{"formula": "cubic ZrNiCu4", "sg": "F-43m, cubic", "case": "in the ZrAuCu4 lattice", "xc": "r2SCAN meta-GGA", "computed band gap [eV]": 0.00}
{"formula": "tetragonal ZrTiSi", "sg": "P4/nmm, tetragonal", "xc": "HISS", "computed band gap [eV]": 0.00}
{"formula": "rhombohedral SnPb4Se4Te", "sg": "R3m, rhombohedral", "xc": "N12", "computed band gap [eV]": 0.29, "measured": "SnPb4Se4Te (alloy, Fm-3m): band gap 0.14 eV (300 K, handbook value)"}
{"formula": "orthorhombic Ba2SeS2", "sg": "Cmc21, orthorhombic", "xc": "HSE06 hybrid DFT", "computed band gap [eV]": 2.62}
{"formula": "tetragonal Rb2AgCl7", "sg": "I4/mmm, tetragonal", "xc": "RS-DDH", "computed band gap [eV]": 2.00}
{"formula": "B8 BaO", "case": "biaxially strained by -3% in the (11-20) plane", "xc": "GLLB-SC", "computed band gap [eV]": 5.21, "measured": "unstrained BaO (Fm-3m): band gap 4.2 eV (single crystal)"}
{"formula": "trigonal Ca2MgO3", "sg": "P-3m1, trigonal", "xc": "HSE06 hybrid DFT", "computed band gap [eV]": 5.74}
{"formula": "rhombohedral Cs2K2ZnP2", "sg": "R-3m, rhombohedral", "case": "biaxially strained by +1.5% in the (11-20) plane", "xc": "r2SCAN+rVV10", "computed band gap [eV]": 1.15}
{"formula": "zincblende GaSb", "case": "biaxially strained by +1.6% in the (111) plane", "xc": "DFT (PBEsol)", "computed band gap [eV]": 0.00, "measured": "unstrained GaSb (cubic, F-43m): band gap 0.7 eV (300 K)"}
{"formula": "cubic In4PN3", "sg": "P-43m, cubic", "xc": "DFT-LDA", "computed band gap [eV]": 0.00}
{"formula": "orthorhombic KTe", "sg": "Pbam, orthorhombic", "case": "in the RbTe lattice", "xc": "DFT (PBEsol)", "computed band gap [eV]": 0.69}
{"formula": "rhombohedral Y6WO12", "sg": "R-3, rhombohedral", "case": "ε_biax = +3% in the (11-20) plane, all other strains zero", "xc": "HISS+SOC", "computed band gap [eV]": 5.26}